rigid-ion Morse (force field) predicts that the ordered Sn$_{0.5}$Ge$_{0.5}$O$_{2}$ (001) surface in P2$_{1}$/c, monoclinic (7.4 Å thick layer) has a surface energy of 2.16 J/m². LDA gives a sheet of WMoSe4 in Pmma (2 layers) an ionization potential of 5.39 eV. r²SCAN gives the NbMo$_{2}$ (010) surface in Fmmm, orthorhombic (9.0 Å thick layer) (remark: doubtful: it includes the strain energy of another functional's geometry) a surface energy of 2.73 J/m². PBEsol predicts that ordered PbGe$_{0.5}$Si$_{4.5}$C$_{6}$ in P3m1, trigonal has a mean electron effective mass of 0.69 electron masses. PBE predicts that LiNiCdIn in F-43m has a calculated band gap of 0.00 eV. PBE gives a neutral Ge vacancy defect ($\mathrm{v_{Ge}}$) (next to 3 Si and 1 Sn) in ordered Sn$_{0.5}$Ge$_{0.25}$Si$_{0.25}$ in P3m1, trigonal (32 atoms/cell) a density of states within about 0.4 eV of the Fermi level of 0.215 states/eV per atom. r²SCAN predicts that the (100) surface of RuPdGeSi in P21 (4.8 Å film) (remark: doubtful: the cells may differ in a second way, such as a distortion that only some of them made, so their differences needn't come from the stated change) has a mean distance to the nearest neighbour of 2.347 Å and a shortest distance between two atoms of 2.299 Å. SevenNet-0+D3(BJ) (machine-learned potential) gives a neutral S vacancy (site 2 of 3) in W3MoS3Se5 in P3m1 (36-atom cell, from the pure elements) a formation energy of 3.47 eV. PBE gives double perovskite Ba2MgWO6 in Fm-3m a shear modulus (Hill average) of 72.89 GPa, a Young's modulus (Hill average) of 182.3 GPa, an elastic constant C11 of 192.4 GPa, an elastic constant C12 of 86.33 GPa and an elastic constant C44 of 90.20 GPa. HSE06@PBE predicts that the CaFCl (11$\bar{2}$0) surface in P6$_{3}$/mmc, hexagonal (3.9 Å thick layer) has an electron affinity of 1.94 eV. PBE gives a nanosheet of 6H-CdI$_{2}$ in P$\bar{3}$m1, trigonal (1-layer) a calculated smallest direct gap of 2.670 eV. In the lab, CdI2 (P63mc) shows a smallest direct gap of 3.8 eV (at an unstated temperature, by optical reflectivity, on a single crystal). PW91 predicts that ordered In$_{0.5}$Al$_{0.5}$P$_{0.75}$As$_{0.25}$ in Cm, monoclinic has a mean electron effective mass of 0.10 electron masses. LDA predicts that the ordered InAs$_{0.8}$Sb$_{0.2}$ (11$\bar{2}$0) surface in R3m, rhombohedral (4.4 Å thick layer) has a calculated smallest direct gap of 1.565 eV. PET-OMat-S (machine-learned potential) gives the Ba$_{2}$AlSb (010) surface in Amm2, orthorhombic (7.9 Å thick layer) a surface energy of 0.48 J/m². SCAN predicts that Si4Ge3C in P-43m has a volume of 17.9 Å³ per atom. revTPSS gives 2H-AlN a calculated band gap of 4.14 eV. When AlN (P63mc) is measured, the band gap is 6.2 eV (wurtzite, 300 K, direct). LDA predicts that the (11-20) surface of GaAlN2 in P3m1 (9.5 Å film) has an electron affinity of 3.91 eV. LDA gives the beta-Ga$_{2}$Se$_{3}$ (010) surface (6.0 Å thick layer) (remark: doubtful: it includes the strain energy of another functional's geometry) a surface energy of 0.47 J/m². LDA predicts that the Cd$_{3}$S$_{2}$Se (11$\bar{2}$0) surface in P3m1, trigonal (4.3 Å thick layer) has a calculated smallest direct gap of 1.918 eV. r²SCAN+rVV10 predicts that ordered Mg$_{0.5}$Cd$_{0.5}$ClBr in Cm, monoclinic has a hole mass (harmonic mean over directions) of 1.125 m_e. SevenNet-0 (machine-learned potential) predicts that Ti$_{3}$Co$_{2}$NiSi$_{3}$ in Amm2, orthorhombic has a volume of 13.0 Å³ per atom. PBE+D3(BJ) gives a nanosheet of ordered ZrSe$_{1.5}$S$_{0.5}$ in Cm, monoclinic (2-layer-thick film) a cleavage energy of 0.45 J/m². PBE gives ZnSiAs$_{2}$ in R3m, rhombohedral a density of states within about 0.4 eV of the Fermi level of 0.174 states/eV per atom. HSE06@PBE gives the (010) surface of HfZrO4 in P21/m (3.6 Å film) a calculated band gap of 5.45 eV.